Calculated properties

Task: estimate the DFT (r2SCAN) result for KBiRu2O6 (Imm2) (-3% uniaxial strain along [001]).
Answer: longest K–X distance (X = first-shell neighbor) 2.636 Å and mean strain normal to the load axis 1.121 %

Task: estimate the DFT-PBEsol result for argutite (GeO₂) (-1% [100] uniaxial strain).
Answer: wavenumber of the lowest-lying optical phonon at the Brillouin zone centre (negative if imaginary) 151.3 1/cm, ε∞ (isotropic average) 4.401 and zero-frequency electronic refractive index (directional average) 2.098
Measurements on unstrained GeO2 (P42/mnm) find an electronic permittivity of 4.1 (in the basal plane). Measurements on unstrained GeO2 (tetragonal, rutile, P42/mnm) find a refractive index of 2.05.